{"formula": "YInN2", "sg": "R-3m", "xc": "GW (G₀W₀@PBEsol)", "calculated electronic band gap [eV]": 2.4}
{"formula": "MnTaSe2Te2", "sg": "P-6m2", "xc": "rVV10", "remark": "not the ground state", "density of states within about 0.2 eV of the Fermi energy [states/eV per atom]": 0.704, "spin polarisation in the vicinity of the Fermi level [%]": -16.54, "maximum atom-resolved spin moment [μB]": 2.806}
{"formula": "Zr2Zn", "sg": "I4/mmm", "xc": "PBEsol", "density of states within about 0.2 eV of the Fermi energy [states/eV per atom]": 1.045, "average Fermi velocity [10⁵ m/s]": 3.621}
{"formula": "Cd3ZnS3Se", "sg": "R3m", "xc": "PET-OMat-S+D3(BJ) (machine-learned potential)", "elastic stiffness coefficient c44 [GPa]": 16.49}
{"formula": "SnPtTe4", "sg": "P3m1", "xc": "r2SCAN+D3(BJ)", "E_f [eV atom⁻¹]": -0.3}
{"formula": "Fe2Pt3Ni3", "sg": "Pmm2", "xc": "PET-OMat-S (machine-learned potential)", "remark": "without LO-TO splitting", "top zone-centre optical mode [cm-1]": 241}
{"formula": "hexagonal close-packed Os", "case": "+2.25% biaxial strain in the (0001) plane", "xc": "LDA", "lowest zone-center optical phonon frequency (negative if imaginary) [cm-1]": 170.3}
{"formula": "TiSSe", "case": "sheet", "xc": "LDA", "vacuum work function [eV]": 5.7}
{"formula": "α-TeO2", "measured": "volume = 14.66 Å³/atom (diffraction)", "xc": "revTPSS", "volume per atom [Å3/atom]": 15}
{"formula": "LaIr3", "sg": "R-3m", "case": "+1.6% biaxial strain in the (0001) plane, other dimensions held", "xc": "optB88-vdW", "remark": "doubtful: the average over energy may be far from the value at the Fermi level itself, and can even change the other way", "density of states within about 0.4 eV of the Fermi energy [states/eV per atom]": 0.866}
{"formula": "In2O3", "sg": "P-4m2", "case": "on the lattice of Gd2O3", "measured": "unstrained In2O3 (cubic bixbyite, Ia-3): highest zone-centre phonon = 636.2 cm⁻¹ (single crystal, 10 K, Raman spectroscopy)", "xc": "SevenNet-l3i5 (machine-learned potential)", "remark": "without LO-TO splitting", "top zone-centre optical mode [cm-1]": 503}
{"formula": "HfNbB4", "sg": "P6/mmm", "xc": "PET-OMAD-S (machine-learned potential)", "elastic stiffness coefficient c44 [GPa]": 229.5, "Voigt-Reuss-Hill Poisson ratio ν_VRH": 0.179, "longitudinal wave speed cL in a polycrystal [km s⁻¹]": 7.370, "S-wave velocity of the polycrystalline material [km s⁻¹]": 4.609, "elastic Debye temperature θD [K]": 716.5}
{"formula": "beta-Mo2N", "xc": "r2SCAN", "density of states within about 0.2 eV of the Fermi energy [states/eV per atom]": 0.658}
{"formula": "WSeTe", "sg": "P-6m2", "xc": "PET-OMat-S+D3(BJ) (machine-learned potential)", "E_f [eV atom⁻¹]": -0.3}
{"formula": "PbBr2", "sg": "P63mc", "measured": "PbBr2 (Pnma): density = 6.66 g/cm³ (298 K)", "xc": "rev-vdW-DF2", "volumetric mass density [g/cm^3]": 5.739, "nearest-neighbor distance averaged over all atoms [Å]": 3.058, "lattice parameter a [Å]": 4.421, "lattice constant c [Å]": 12.54, "average nearest-neighbor distance at the 3-coordinate Br site [Å]": 3.058}
{"formula": "CdSnO3", "sg": "R32", "case": "on the lattice of ZnSnO3", "xc": "PBEsol", "electron effective mass m* [mₑ]": 0.21}